Task: estimate the GGA-PBE result for ordered Ba0.5Sr0.5ZnGe in P-6m2.
Answer: density of states within about 0.2 eV of the Fermi level 0.356 states/eV per atom, shear modulus (Hill average) 29.00 GPa, Young's modulus (Hill average) 70.19 GPa, elastic constant C11 95.40 GPa, elastic constant C12 26.54 GPa and elastic constant C13 13.92 GPa

Task: estimate the GGA-PBE result for Ag1 Pt1 in P-6m2 (on the lattice of AgAl).
Answer: density of states within about 0.2 eV of the Fermi level 0.474 states/eV per atom and mean Fermi velocity 6.463 10⁵ m/s

Q: What does GGA-PBEsol give for Li2 Ta1 Te2 in P-4m2 (on the lattice of Li2VTe2)?
A: The density of states within about 0.2 eV of the Fermi level is 1.221 states/eV per atom.

Task: estimate the optB88-vdW result for Co2 Pd1 Pt1 in P21/m (on the lattice of Co2PdNi).
Answer: density of states within about 0.2 eV of the Fermi level 1.014 states/eV per atom, spin polarisation near the Fermi level -54.56 % and largest spin moment on one atom 1.706 μB

Q: What does GGA-PBE give for TaNbMoP3 in P3m1?
A: The density of states within about 0.2 eV of the Fermi level is 0.380 states/eV per atom.

Task: estimate the optB88-vdW result for As1 Au1 Cl1 Tl1 in P3m1 (at 3 GPa).
Answer: density of states within about 0.2 eV of the Fermi level 0.642 states/eV per atom

Q: What does GGA-PBEsol give for Cl6 Hf2 P1 Rb1 in P4/mmm?
A: The density of states within about 0.2 eV of the Fermi level is 1.096 states/eV per atom.

Q: What does GGA-PBE give for Ba2RuNbO6 in P4/mmm (+2.4% biaxial strain in the (110) plane)?
A: The density of states within about 0.2 eV of the Fermi level is 0.258 states/eV per atom, the energy relative to the unstrained cell is 13.13 meV/atom and the mean in-plane stress, positive in tension is 6.462 GPa.

Q: What does r²SCAN give for Co1 Fe1 Ni1 Pd1 in Pmmm?
A: The density of states within about 0.2 eV of the Fermi level is 0.455 states/eV per atom, the mean Fermi velocity is 5.089 10⁵ m/s, the spin polarisation near the Fermi level is -40.93 % and the largest spin moment on one atom is 3.131 μB.

Measurements on unstrained FeB (Pnma) find an ordered moment of 1.1 μB (for Fe, 4 K, magnetisation).
Task: estimate the GGA-PBE result for iron monoboride in I41/amd (on the lattice of MoB).
Answer: density of states within about 0.2 eV of the Fermi level 0.608 states/eV per atom, spin polarisation near the Fermi level -39.67 % and largest spin moment on one atom 2.338 μB

Q: What does GGA-PBEsol give for Fe1 O6 Os1 Sr2 in P4/mmm?
A: The density of states within about 0.2 eV of the Fermi level is 0.431 states/eV per atom, the spin polarisation near the Fermi level is 25.20 % and the largest spin moment on one atom is 4.073 μB.

Q: What does GGA-PBE give for rutile VO2 in P42/mnm?
A: The density of states within about 0.2 eV of the Fermi level is 0.511 states/eV per atom, the spin polarisation near the Fermi level is 96.62 % and the largest spin moment on one atom is 1.051 μB.